First-principles data

Formula  Symmetry  expt.  Functional  Result
RbInSe2  I-42d  -  r2SCANh  formation energy from the elements -1.11 eV atom⁻¹
MnScO4  I4_1/amd  -  r2SCAN+U  formation energy from the elements -2.39 eV atom⁻¹
LiCe2Cu2Si3  Cmcm  -  r²SCAN  density ρ 5.65 g/cm^3; energy relative to competing phases 39 meV/atom; cohesive energy 4.48 eV atom⁻¹; density of states at the Fermi level 0.35 per eV per atom
Ni3CoO4  Pm-3m  -  r²SCAN  bulk modulus B0 212 GPa
WFeP  Pnma  -  GGA-PBE  total magnetic moment per atom 0.00 μB/atom
Si5P4  I-4  -  r²SCAN  modulus of rigidity 52.1 GPa; modulus of elasticity in tension 124 GPa
Pd2PtSn  P4/mmm  -  r²SCAN  total magnetic moment per atom 0.00 μB/atom
Li2WO4 (lithium tungstate)  Fmm2  -  HSE06  total magnetic moment per atom 0.00 μB/atom
CoS2  Pa-3  density 4.8213 g/cm³ (cattierite, X-ray density)  GGA-PBE  density ρ 4.89 g/cm^3; energy relative to competing phases 17 meV/atom; cohesive energy 4.08 eV atom⁻¹; density of states at the Fermi level 0.34 per eV per atom
RbNa2ScF6  R3  -  r²SCAN  V/N 14.9 A^3/atom
TcBr4  P2/c  -  HSE06  computed minimum vertical gap between the valence and conduction bands 2.26 eV
Ca2MgIr2  C2/c  -  r²SCAN  formation energy from the elements -0.39 eV atom⁻¹
La2Co14Zn3  R3m  -  r²SCAN  total magnetic moment per atom 1.18 μB/atom
NbNiB2  Pnma  -  GGA-PBE  bulk modulus B0 271 GPa
Fe4Ni5Ge3  I-4m2  -  r²SCAN  bulk modulus B0 188 GPa
Mn3Fe4Co  P4/nmm  -  r²SCAN  formation energy from the elements -0.05 eV atom⁻¹
Cd2GeSe4  I-4  -  r2SCAN+rVV10  formation energy from the elements -0.55 eV atom⁻¹
CoSO4  Cmcm  ordered moment 3.3 μB (CrVO4 type, for Co)  r²SCAN  largest local moment 2.57 μB; magnetisation μ0M 0.00 T; lowest energy among non-FM spin configurations, referenced to FM -12 meV per magnetic atom
B1 lanthanum phosphide  -  volume 27.34 Å³/atom (diffraction)  GGA-PBE  V/N 27.7 A^3/atom
Na3AgCu2O6  C2/m  -  r2SCAN+rVV10  bulk modulus B0 75 GPa
NbSeI3  P2/c  -  HSE06  computed minimum vertical gap between the valence and conduction bands 1.61 eV
RbInSn2Te6  P1  -  r2SCAN+rVV10  V/N 38.7 A^3/atom
Ni2Hf3Ta2O13  Pm  -  GGA-PBE  V/N 14.2 A^3/atom
BiCrO3  R3c  -  r²SCAN  magnetization μ_0M (r2SCAN) 0.00 T
NiFe2O2F4  P42/mnm  -  r2SCAN+U  largest local moment 3.91 μB; magnetisation μ0M 0.00 T; lowest energy among non-FM spin configurations, referenced to FM -75.9 meV per magnetic atom
Ba4NI5  I222  -  HSE06  computed E_gap 3.07 eV
Ba2ZnP2  Ibam  -  HSE06  formation energy from the elements -1.04 eV atom⁻¹
CsBe2H5  C2  -  r²SCAN  V/N 13.3 A^3/atom
CaAgBi  P6_3mc  -  r²SCAN  computed minimum vertical gap between the valence and conduction bands 0.10 eV
WReOs2B2  P3m1  -  r²SCAN  formation energy from the elements -0.18 eV atom⁻¹
Li2Mg3Sb4O14  Cm  -  a learned potential, which relaxed it where DFT didn't  equilibrium volume predicted by a machine-learned interatomic potential 10.54 A^3/atom; formation energy E_f from a purely MLIP-based relaxation -2.128 eV atom⁻¹; energy above the hull after geometry optimization with a machine-learning force field alone 80 meV/atom
NbOBr2 (niobium oxide dibromide)  C2  -  GGA-PBE  total magnetic moment per atom 0.00 μB/atom